compound & space group & functional & result & expt. \\
\hline
TlFeS2 & C2/m & r2SCAN meta-GGA & V/N 24.5 A^3/atom & volume = 23.69 Å³/atom (diffraction) \\
TlSr2YCu2O7 & P4/mmm & HSE06 hybrid DFT & calculated Eg (direct) 3.00 eV; calculated band gap with SOC 2.15 eV & - \\